Simulation summary

crystal  symmetry  experiment  functional  computed electronic band gap [eV]
SC16 CuBr  -  CuBr (zincblende, F-43m): band gap 2.98 eV  HSE06  1.76
SrRu2Si2  I4/mmm  -  r2SCAN  0.00
monoclinic Cu2UO2(PO4)2  C2/m  -  r2SCAN  1.74
Cs2NiSb2  Cmcm  -  HSE06  1.40
TlHgF3  Pm-3m  -  r2SCAN  2.02
cubic Cs2KYF6 (cesium potassium yttrium fluoride)  Fm-3m  -  DD-r2SCANH with spin-orbit coupling  12.19
Na2Fe3O6  P-1  -  r2SCAN+U+rVV10  0.88
CsBeSF  P-6m2  -  HSE06  3.99
hexagonal TlNiCl3 (thallium nickel chloride)  P63/mmc  -  HSE06  4.21
triclinic P2NH2S3  P1  -  r2SCAN+D4  2.90
rhombohedral Cs2HBr  R-3m  -  DD-RSH-CAM with spin-orbit coupling  5.85
Mg2PoTe  I-42d  -  HSEsol  2.46
tetragonal CaGd2CBr3  I4122  -  r2SCAN+rVV10  0.00
zinc blende ZnSe  F-43m  band gap 2.6 eV (0 K)  r2SCANh  2.47
orthorhombic Th2(CN2)N2  Fmmm  -  HSE06  3.11
rhombohedral LuBr3 (lutetium bromide)  R-3  -  an optimally tuned hybrid with spin-orbit coupling  6.84
cubic Tl3TaS4 (thallium tantalum sulfide)  I-43m  optical gap 2.6 eV (optical transmittance edge)  HSE06  3.23
orthorhombic BaSe (barium selenide)  Cmcm  BaSe (Fm-3m): band gap 3.58 eV  QSGW  3.72
hexagonal Na2ThF6 (sodium thorium fluoride)  P-62m  -  r2SCAN  7.32
orthorhombic Y3O4Cl  Cmcm  -  HSE06  5.70
Be2B2O5  C2/c  -  HSE06  7.44
tetragonal K2PdCl4 (potassium palladium chloride)  P4/mmm  optical gap 1.83 eV (single crystal, 8 K, optical absorption)  GW (G₀W₀@HSE06)  4.70
rhombohedral Bi2Sn5I10 (bismuth tin iodide)  R-3m  -  HSE06  0.60
tetragonal Rb2MnI6 (rubidium manganese iodide)  I4/m  -  r2SCAN+rVV10  0.00